{"compound": "MgZn3Se2Te2", "space_group": "Pm", "system": "in the unit cell of CdZn3Se2Te2", "method": "HSE", "calculated band gap [eV]": 1.78}
{"compound": "Cd2Sc2O5", "space_group": "R3m", "method": "SCAN+rVV10", "remark": "doubtful: it includes the strain energy of another functional's geometry", "E_f [eV atom⁻¹]": -2.63}
{"compound": "Cu3TaS2Te2", "space_group": "Cmm2", "method": "r²SCAN", "lowest zone-center optical phonon frequency (negative if imaginary) [1/cm]": 69.49, "average ε∞": 7.214, "mean long-wavelength refractive index": 2.686}
{"compound": "Nb4N5", "space_group": "I4/m", "system": "+1.6% (001) biaxial strain", "method": "PET-MAD-S 1.6 (machine-learned potential)", "E_strain [meV atom⁻¹]": 8.883, "mean in-plane stress σ∥ (positive = tensile) [GPa]": 7.463}
{"compound": "ilmenite-type MgSiO3", "system": "+0.75% [1-100] uniaxial strain", "method": "PET-MAD-S 1.6 (machine-learned potential)", "volume [Å3/atom]": 8.8, "experimental value": "unstrained MgSiO3 (R-3): volume = 8.75 Å³/atom (diffraction)"}
{"compound": "InGa3P2As2", "space_group": "P3m1", "system": "external pressure of 4 GPa", "method": "r²SCAN", "volume [Å3/atom]": 21.8}
{"compound": "TiTaMnIr", "space_group": "F-43m", "method": "GGA-PBEsol", "remark": "without LO-TO splitting", "highest phonon wavenumber at q = 0 (without LO–TO splitting) [1/cm]": 242}
{"compound": "La3Sn", "space_group": "Pm-3m", "method": "GGA-PBEsol", "Γ-point frequency of the computational cell's topmost phonon branch [1/cm]": 123.0, "Poisson's ratio (Voigt–Reuss–Hill average)": 0.267, "polycrystalline longitudinal elastic wave velocity vl [km s⁻¹]": 3.401, "transverse wave speed cT in a polycrystalline solid [km s⁻¹]": 1.917, "Debye temperature derived from elastic moduli [K]": 203.8}
{"compound": "Hg3Al3S3IBr2", "space_group": "P31m", "method": "PET-OMat-S+D3(BJ) (machine-learned potential)", "E_f [eV atom⁻¹]": -0.83}
{"compound": "Ba2PdLi", "space_group": "R3m", "method": "LDA (VWN)", "electronic density of states near the Fermi level (within about 0.2 eV) [states/eV per atom]": 0.977, "average band velocity magnitude at EF [10⁵ m/s]": 2.751}
{"compound": "MgScRh4", "space_group": "F-43m", "method": "optB88-vdW", "electronic density of states near the Fermi level (within about 0.2 eV) [states/eV per atom]": 0.767}
{"compound": "TaRu3Si2", "space_group": "P4/mmm", "method": "PET-OMat-S (machine-learned potential)", "GH [GPa]": 91.39, "VRH-averaged elastic modulus E [GPa]": 243.4, "C11 [GPa]": 413.2, "C12 [GPa]": 140.6, "C13 [GPa]": 174.6, "C33 [GPa]": 364.6}
{"compound": "KLiS", "space_group": "P4/nmm", "system": "on the lattice of RbLiS", "method": "GLLB-SC", "average electron effective mass [m_e]": 0.41}
{"compound": "Zn2AsBr", "space_group": "I-42d", "system": "in the unit cell of Zn2PBr", "method": "GGA-PBEsol", "lowest zone-center optical phonon frequency (negative if imaginary) [1/cm]": 39.18, "average ε∞": 7.595, "mean long-wavelength refractive index": 2.756}
{"compound": "Cd2Zn3S2Te3", "space_group": "R3m", "method": "GGA-PBEsol", "remark": "doubtful", "lattice thermal conductivity in the c direction at 300 K [W/(m·K)]": 2.068}
{"compound": "Pt8Cu2ZnHg", "space_group": "I4/mmm", "method": "MACE-MPA-0 (machine-learned potential)", "GH [GPa]": 59.86, "VRH-averaged elastic modulus E [GPa]": 162.9, "C11 [GPa]": 247.1, "C12 [GPa]": 167.7, "C13 [GPa]": 169.0, "C33 [GPa]": 252.7}
{"compound": "BeMg3Te3S", "space_group": "Cm", "method": "GGA-PBEsol", "incompressibility [GPa]": 46}
{"compound": "Ga7NAs6", "space_group": "R3m", "method": "HSE", "calculated band gap [eV]": 0.00}
{"compound": "Cr2Mn", "space_group": "Cmcm", "system": "-0.8% (010) biaxial strain", "method": "CHGNet 0.3.0 (machine-learned potential)", "E_strain [meV atom⁻¹]": 0.797, "mean in-plane stress σ∥ (positive = tensile) [GPa]": -1.458}
{"compound": "CsRb3Tl2In2Te4", "space_group": "Pm", "method": "PET-OMat-S (machine-learned potential)", "volume [Å3/atom]": 45.2}
{"compound": "H", "space_group": "I4/mmm", "system": "external pressure of 2 GPa", "method": "rVV10", "lowest zone-center optical phonon frequency (negative if imaginary) [1/cm]": 238.0}
{"compound": "BeZn4Te5", "space_group": "R3m", "method": "r²SCAN+D3(BJ)-ATM", "E_f [eV atom⁻¹]": -0.51}
{"compound": "IrRhCdPb", "space_group": "F-43m", "system": "on the lattice of IrRhCdGa", "method": "LDA+SOC", "lowest zone-center optical phonon frequency (negative if imaginary) [1/cm]": 162.1}
{"compound": "NiAuSn", "space_group": "I4/mmm", "system": "+0.75% uniaxial strain along [100]", "method": "r²SCAN", "unit-cell edge length c [Å]": 12.53, "calculated density [g cm⁻³]": 11.97, "average distance from each atom to its closest neighbor [Å]": 2.673, "shortest Ni nearest-neighbour distance [Å]": 2.652, "longest Ni–neighbour distance in the first coordination sphere [Å]": 2.879, "mean transverse strain ε_trans [%]": -0.247}
{"compound": "MgZrIrTl", "space_group": "F-43m", "method": "HSE", "calculated band gap [eV]": 1.02}
{"compound": "VSn2S3Se3", "space_group": "R3", "system": "-1.2% (0001) biaxial strain", "method": "r²SCAN+D3(BJ)-ATM+SOC", "electronic density of states near the Fermi level (within about 0.2 eV) [states/eV per atom]": 0.287, "E_strain [meV atom⁻¹]": 3.207, "mean in-plane stress σ∥ (positive = tensile) [GPa]": -1.844}
{"compound": "SrIn2O4", "space_group": "Pnma", "system": "+0.8% (001) biaxial strain", "method": "r²SCAN", "lowest zone-center optical phonon frequency (negative if imaginary) [1/cm]": 69.20, "average ε∞": 4.204, "mean long-wavelength refractive index": 2.050}
{"compound": "ZrTi2N3", "space_group": "P4/mmm", "method": "HSE", "calculated band gap [eV]": 0.00}
{"compound": "Ba2LaNbO6", "space_group": "I4/m", "system": "+1.6% uniaxial strain along [100]", "method": "revM11", "calculated band gap [eV]": 10.21}
{"compound": "TaRu4CN4", "space_group": "P3m1", "method": "mBEEF", "remark": "doubtful: it includes the strain energy of another functional's geometry", "E_f [eV atom⁻¹]": 0.43}
{"compound": "AlNbO4", "space_group": "I-4m2", "system": "-2% biaxial strain in the (001) plane", "method": "PET-OMat-S (machine-learned potential)", "E_strain [meV atom⁻¹]": 9.857, "mean in-plane stress σ∥ (positive = tensile) [GPa]": -6.696}
{"compound": "CdInAsS", "space_group": "R3m", "method": "TASK", "hole eff. mass (directional harmonic avg.) [m_e]": 0.186}